Computed values

Experiment gives unstrained MgB2 (P6/mmm) a band gap of 0 eV (a metal, no gap). Calculations on AlB2-type MgB<sub>2</sub> (+4.5% [1-100] uniaxial strain) with PBEsol+D3(BJ) yield a theoretical band gap of 0.00 eV. Experiment gives SnS2 (CdI2 type, berndtite, P-3m1) a band gap of 2.2 eV. With HSE03, we obtain for SnS<sub>2</sub> [Pa-3, no. 205] a theoretical band gap of 0.00 eV. Calculations on orthorhombic BaH<sub>2</sub> with GLLB-SC yield a theoretical band gap of 5.44 eV. Calculations on ordered Na<sub>0.5</sub>Li<sub>0.5</sub>S [P3m1, no. 156] with PBEsol yield a theoretical band gap of 1.14 eV. Calculations on Bi<sub>3</sub>SbSeTe<sub>5</sub> [Cm, no. 8] with HSE06@PBE yield a theoretical band gap of 0.76 eV. In the lab, SiC (3C) shows a band gap of 2.3 eV (indirect; same value listed for 0 K and room temperature). With rSCAN, we obtain for SiC [P63/mmc] a theoretical band gap of 0.97 eV. Calculations on GaTl<sub>2</sub>YSe<sub>4</sub> [P2/m, no. 10] (in the unit cell of ScTl<sub>2</sub>GaSe<sub>4</sub>) with PBE yield a theoretical band gap of 0.00 eV. With PBE, we obtain for Hf4WC5 [R-3m] (+0.5% biaxial strain in the (0001) plane) a theoretical band gap of 0.00 eV. Calculations on Nb2Si3C3Sn2 [P3m1] with rev-vdW-DF2 yield a theoretical band gap of 0.00 eV. With HSE03, we obtain for a sheet of BaBi2Te4 a theoretical band gap of 1.53 eV. Calculations on CdPbSSe [Pmm2, no. 25] (in the unit cell of HgCdSSe) with HSEsol yield a theoretical band gap of 0.74 eV. With PBE0, we obtain for spinel In<sub>2</sub>CdO<sub>4</sub> ((110)-plane biaxial strain: +2.25%) a theoretical band gap of 2.85 eV. As measured, TaYO4 (P2/c) has an optical gap of 5.1 eV (at an unstated temperature, from absorption and luminescence, on a powder). Calculations on M'-TaYO<sub>4</sub> (+1.6% [100] uniaxial strain) with SCAN yield a theoretical band gap of 4.44 eV. Experiment gives unstrained VN (NaCl type, Fm-3m) a band gap of 0 eV (a metal, no gap). Calculations on VN [P63mc] (on the lattice of MoN) with PBEsol yield a theoretical band gap of 0.00 eV. Calculations on Mg5ZnO6 [C2/m] with PBE0 yield a theoretical band gap of 5.87 eV. With r²SCAN, we obtain for V<sub>2</sub>ZrN<sub>3</sub> [P-3m1, no. 164] a theoretical band gap of 0.00 eV.